First-principles data

Measurements on unstrained SnO2 (rutile, P42/mnm) find a highest zone-centre phonon of 779.2 cm⁻¹ (powder, Raman). According to rigid-ion Morse (force field), rutile SnO2 [P42/mnm] (-1% biaxial strain in the (001) plane) (remark: without LO-TO splitting) has a top optical phonon of 881 cm⁻¹.